First-principles data

According to DFT-PBE, sinoite (disilicon dinitride oxide) (-1.2% axial strain in the [010] direction) has a unit-cell parameter a of 8.992 Å, a unit-cell parameter b of 5.481 Å, a cell length c of 4.899 Å, a volumetric mass density of 2.756 g/cm^3, a mean nearest-neighbour distance of 1.677 Å and a minimum first-shell coordination distance d_min of N of 1.733 Å. In experiments on Si2N2O (Cmc21), a = 8.891, b = 5.478, c = 4.83 Å (diffraction, on the paper's own axes). In experiments on unstrained Si2N2O (sinoite, Cmc21), the density is 2.84 g/cm³ (calculated from X-ray cell).